Crystal; Symmetry; Case; Functional; Remark; Result; measured
InCuO; Cmme; -; BLYP; -; mean atomic volume 20 Å³/atom; -
C; Fd-3m; -; rVV10; -; "polycrystalline P-wave velocity 17.85 km s⁻¹; vt (polycrystal) 12.15 km s⁻¹; Debye characteristic temperature from elastic data 2200 K"; longitudinal speed of sound 18240 m/s (diamond), transverse speed of sound 12.31 km/s (cubic, 298 K, quasi-isotropic), Debye temperature 2230 K (diamond, low-temperature value)
CdSiAs2 (cadmium silicon arsenide); Aem2; -; r2SCAN; -; mean atomic volume 24 Å³/atom; -
ordered Sn0.5Ge0.5S0.25Se0.75; Pm; -; LDA; -; minimum optical phonon frequency ω_min at the Γ point (imaginary modes negative) 36.93 cm^-1; -
ordered Ge0.6Si0.4; R-3m; biaxially strained by -2.4% in the (0001) plane; PBEsol; -; "strain energy per atom 15.76 meV/atom; half-trace of the in-plane stress tensor (compression negative) -4.975 GPa"; -
MnCoNi2; Pmmm; -; r2SCAN; doubtful: it includes the strain energy of another functional's geometry; formation energy from the elements 0.0 eV/atom; -
beta-gallium nitride; -; +0.8% [001] uniaxial strain; Tersoff (force field); -; mean atomic volume 11 Å³/atom; unstrained GaN (P63mc): volume 11.52 Å³/atom (diffraction)
GeSb4Te4; P-3m1; -; rev-vdW-DF2; -; "lattice constant a 4.316 angstrom; lattice constant c 17.34 angstrom; mass per unit volume 6.355 g/cm^3; mean NN distance 3.001 angstrom"; GeSb4Te4 (trigonal): density 6.507 g/cm³ (calculated from X-ray cell)
CdSnO3 (cadmium metastannate); R32; -; PBE+D3(BJ); -; "elastic stiffness c33 184.2 GPa; elastic stiffness c44 47.83 GPa; Hill-averaged Poisson ratio 0.346; polycrystalline P-wave velocity 5.430 km s⁻¹; vt (polycrystal) 2.634 km s⁻¹; Debye characteristic temperature from elastic data 370.9 K"; CdSnO3 (perovskite structure, Pnma): longitudinal speed of sound 6.33 km/s (polycrystal), transverse speed of sound 3.38 km/s (polycrystal)
ordered Ba0.5Ca0.5RuO3; I-42m; -; PBEsol; -; "density of electronic states g(E) within roughly 0.2 eV on either side of the Fermi level 0.506 states/eV per atom; electron spin polarization in an energy window around EF -30.01 %; highest spin moment of any atom 1.231 μB"; -
ordered InP0.5As0.5; P-4m2; -; RPBE; -; minimum optical phonon frequency ω_min at the Γ point (imaginary modes negative) 60.04 cm^-1; -
GeSe (germanium selenide); -; sheet; HSE06; -; ionization potential (IP) 4.4 eV; -
Ni5Co4Pd; P4/m; -; PBEsol; -; magnetic moment per atom 1.0 μB per atom; -
LiNi3AlO5; C2/m; -; PBE+U; -; magnetic moment per atom 0.0 μB per atom; -
NbW3S8; P-6m2; biaxially strained by +2.4% in the (0001) plane; PBE+D3(BJ); -; mean atomic volume 18 Å³/atom; -
fcc copper; -; -; LDA; doubtful; bulk modulus K 198 GPa; bulk modulus 137 GPa (fcc, 298 K)
ordered Hf0.5Zr0.5VW; Pmma; -; PET-OMAD-S (machine-learned potential); -; minimum optical phonon frequency ω_min at the Γ point (imaginary modes negative) 90.68 cm^-1; -
ordered Sn0.5Ge0.5O2; Cmmm; biaxially strained by +2% in the (001) plane; rigid-ion Morse (force field); -; "strain energy per atom 11.97 meV/atom; half-trace of the in-plane stress tensor (compression negative) 8.711 GPa"; -
TaAl; Pm-3m; -; LAK; doubtful: it includes the strain energy of another functional's geometry; formation energy from the elements 0.1 eV/atom; TaAl (phase not stated): formation enthalpy -0.416 eV/atom (298 K)
YGaN2; P3m1; -; PBE; doubtful; harmonic average of the effective mass of holes over crystal directions 1.661 m_e; -
ordered Zn0.75Hg0.25S0.5Se0.5; Pmm2; -; PET-OMat-S (machine-learned potential); without LO-TO splitting; top zone-centre optical mode 297 cm^-1; -
BaLiTeF; P4/nmm; -1.6% biaxial strain in the (110) plane; PET-MAD-S 1.6 (machine-learned potential); -; "strain energy per atom 2.570 meV/atom; half-trace of the in-plane stress tensor (compression negative) -1.073 GPa"; -
α-mercuric iodide; P42/nmc; biaxially strained by -2.4% in the (001) plane; PET-OMAD-S+D3(BJ) (machine-learned potential); -; "strain energy per atom 2.527 meV/atom; half-trace of the in-plane stress tensor (compression negative) -0.468 GPa"; -
ordered CdS0.5Te0.5; P-4m2; under biaxial strain of +1.5% in the (110) plane, other dimensions fixed; Stillinger-Weber (force field); -; "strain energy per atom 4.592 meV/atom; half-trace of the in-plane stress tensor (compression negative) 1.643 GPa"; -